{"compound": "SnCd2Ti", "space_group": "P4/mmm, #123", "system": "cell parameters taken from TiAu2Sn", "method": "GGA-PBEsol", "phonon-induced electrical resistivity parallel to the basal plane at 300 K [μΩ cm]": 8.183, "c-axis ρe-ph at 300 K [μΩ cm]": 9.623, "EPC constant λ": 0.133, "mean free path of electrons at 300 K [nm]": 20.36}
{"compound": "TaScO4", "space_group": "I-4m2, #119", "method": "MACE-MPA-0 (machine-learned potential)", "lowest ω_opt(Γ) (< 0 if imaginary) [1/cm]": 93.34}
{"compound": "alpha-TeO2", "method": "GGA-PBEsol", "lowest ω_opt(Γ) (< 0 if imaginary) [1/cm]": 61.89, "mean clamped-ion dielectric constant": 6.025, "zero-frequency electronic refractive index (directional average)": 2.454, "birefringence (ne − no)": 0.168, "measured": "electronic permittivity = 5.38 (alpha, tetragonal paratellurite, single crystal, along c, 300 K, FT-IR reflectance), refractive index = 2.26 (at 633 nm), size of the birefringence = 0.16 (paratellurite, single crystal, at 589 nm)"}
{"compound": "Pt2YSc", "space_group": "P4/mmm, #123", "method": "r²SCAN", "E_form [eV per atom]": -1.30}
{"compound": "YGe", "space_group": "P21/m", "method": "rev-vdW-DF2", "density of electronic states g(E) within roughly 0.4 eV on either side of the Fermi level [states/eV per atom]": 0.525}
{"compound": "ZnCuTi2", "space_group": "I4/mmm, #139", "method": "PET-OMat-S (machine-learned potential)", "remark": "without LO-TO splitting", "maximum zone-center phonon frequency (no LO-TO splitting) [1/cm]": 244}
{"compound": "Ba2H2BrCl3", "space_group": "Pm", "method": "PET-OMat-S (machine-learned potential)", "incompressibility [GPa]": 27}
{"compound": "SnPd2Au", "space_group": "P3m1, #156", "system": "cell parameters taken from AuAg2Sn", "method": "r²SCAN", "density of electronic states g(E) within roughly 0.2 eV on either side of the Fermi level [states/eV per atom]": 0.586, "average Fermi velocity [10⁵ m/s]": 4.676, "polarization-averaged intraband plasma energy [eV]": 5.281, "free-carrier plasma energy in the ab plane [eV]": 5.639, "bare c-axis plasma frequency ωp,c [eV]": 4.481, "(ρλ)_avg over directions [10⁻¹⁶ Ω m²]": 12.07}